First-principles data

According to hybrid DFT (HSE06), AgRhSe₄ in P2/m has a calculated band gap of 0.00 eV.
At the hybrid DFT (HSE06) level, FeCr2O4 in Cmcm shows a calculated band gap of 2.41 eV. As measured, FeCr2O4 (Fddd) has a band gap of 2.5 eV (single crystal, 10 K, optical conductivity onset from reflectivity).
According to hybrid DFT (HSE06), CuO₈Pu₂Zn in Cmmm has a calculated band gap of 2.22 eV.
At the hybrid DFT (HSE06) level, Ca9Y3Co4O24 in P1 shows a calculated band gap of 1.51 eV.
At the hybrid DFT (HSE06) level, La2ScTiS6 in P21/c shows a calculated band gap of 1.90 eV.
At the GW (G₀W₀@r2SCAN) level, elpasolite Cs₂F₆NaY in Fm3̄m shows a calculated band gap of 11.42 eV.
According to hybrid DFT (HSE06), Ba3NiSn2O9 in P-3m1 has a calculated band gap of 0.15 eV.
According to hybrid DFT (HSE06), As₂GeS₆Tl₂ in P3̄ has a calculated band gap of 1.33 eV.
At the hybrid DFT (HSE06) level, C₂₆H₃₄N₂O₄ in P1 shows a calculated band gap of 5.63 eV.
According to hybrid DFT (HSE06), Ra2PdH6 in Cmce has a calculated band gap of 2.86 eV.
According to r2SCAN+U, Cs₂CuF₄ in Cmce has a calculated band gap of 3.32 eV.
At the hybrid DFT (HSE06) level, BaH₆LaNa in P3 shows a calculated band gap of 3.62 eV.